NiPdRuSi$_{6}$ [I4mm] / DFT-PBE / lattice constant a 3.931 Å / unit-cell edge length c 17.37 Å / crystal density 5.378 g/cm^3 / avg. NN distance r$_{NN}$ 2.406 Å / shortest interatomic distance 2.346 Å
InLa$_{2}$O$_{6}$Sc [R3] / SevenNet-0 (machine-learned potential) / bulk modulus B$_{0}$ 114 GPa
HfTaTe4 [P2/m], sheet, 2 layers / r2SCAN+rVV10 / DOS near E$_{F}$ (about ±0.2 eV) 0.475 states/eV per atom
ordered In0.5Ga0.25Al0.25Sb [#160], (11-20)-oriented surface, t_film = 9.1 Å / DFT-PBE / avg. NN distance r$_{NN}$ 2.748 Å / slab thickness between the outermost nuclei 7.772 Å / shortest interatomic distance 2.675 Å
BaSi$_{4}$Sr [P$\bar{3}$m1], indium on the silicon site (In$_{Si}$) (site 1 of 2), 1/16 substitution / DFT-r2SCAN / ΔE$_{sub}$ 0.24 eV
InAuNiSn [P3m1] / vdW-DF2 / DOS near E$_{F}$ (about ±0.2 eV) 0.554 states/eV per atom / mean carrier speed at the Fermi energy 7.109 10⁵ m/s
V2HfSi [Fm-3m], (110) surface, 8.6 Å film / DFT-PBEsol (remark: doubtful) / avg. NN distance r$_{NN}$ 2.536 Å / slab thickness between the outermost nuclei 8.141 Å / shortest interatomic distance 2.414 Å
GeSe$_{2}$ (germanium diselenide) [Fdd2], (100) slab, slab thickness = 12.7 Å / HSE06@PBE / theoretical direct gap E$_{g}$,dir 1.837 eV; vs experiment: bulk GeSe2 (P21/c): band gap = 2.74 eV (at an unstated temperature)